Computed values

Calculations on VTlS2O8 [C2/m] with PET-OMat-S (machine-learned potential) yield a mean atomic volume of 15 Å3/atom.

With r2SCAN meta-GGA, we obtain for Al5Pd2NiCo2 [P-1] a mean atomic volume of 13 Å3/atom.

With r2SCAN meta-GGA, we obtain for Ta2Hf3N5 [C2/m] (under biaxial strain of +1.2% in the (001) plane) a mean atomic volume of 11 Å3/atom.

With DFT (PBEsol), we obtain for CdZn2Co6Si3 [Cmmm] a mean atomic volume of 11 Å3/atom.

With rev-vdW-DF2, we obtain for HgHO [C2/m] a mean atomic volume of 17 Å3/atom.

Calculations on ordered Hg0.25Mg0.75S0.25Te0.75 [R3m] with HSE06 hybrid DFT yield a mean atomic volume of 31 Å3/atom.

Calculations on CH4N2Te [P2_12_12] (under 0.5 GPa) with r²SCAN+D3(BJ) yield a mean atomic volume of 13 Å3/atom.

Calculations on GaAl2P2As [I4mm] (under biaxial strain of +1% in the (110) plane) with DFT (PBEsol) yield a mean atomic volume of 17 Å3/atom.

With SevenNet-0 (machine-learned potential), we obtain for SnZn3CdO6 [R3m] a mean atomic volume of 13 Å3/atom.

Calculations on SnGaIrCa [Cmc2_1] with HSE06 hybrid DFT yield a mean atomic volume of 21 Å3/atom.

Calculations on Pb3Ag7 [C2/m] with DFT (PBEsol) yield a mean atomic volume of 20 Å3/atom.

With r2SCAN meta-GGA, we obtain for Y4N2STe2 [C2/m] (-1.6% axial strain in the [001] direction) a mean atomic volume of 24 Å3/atom.

Calculations on C8H6CrO4 [P-1] with rVV10 yield a mean atomic volume of 11 Å3/atom. When it is measured, the volume is 11.65 Å³/atom (137 K, diffraction).

With SevenNet-l3i5 (machine-learned potential), we obtain for Nb3Co2PdSi3 [P3m1] a mean atomic volume of 16 Å3/atom.

With DFT (PBEsol), we obtain for Ru4Co2NiAl7 [C2/m] a mean atomic volume of 12 Å3/atom.

With DFT (PBEsol), we obtain for Al3Ru4Mo [Cmmm] (ordering with Cmmm symmetry, 42% of pairs unlike) (remark: doubtful: it relaxed to a cell whose proportions differ from the given one's by over 8%) a mean atomic volume of 14 Å3/atom.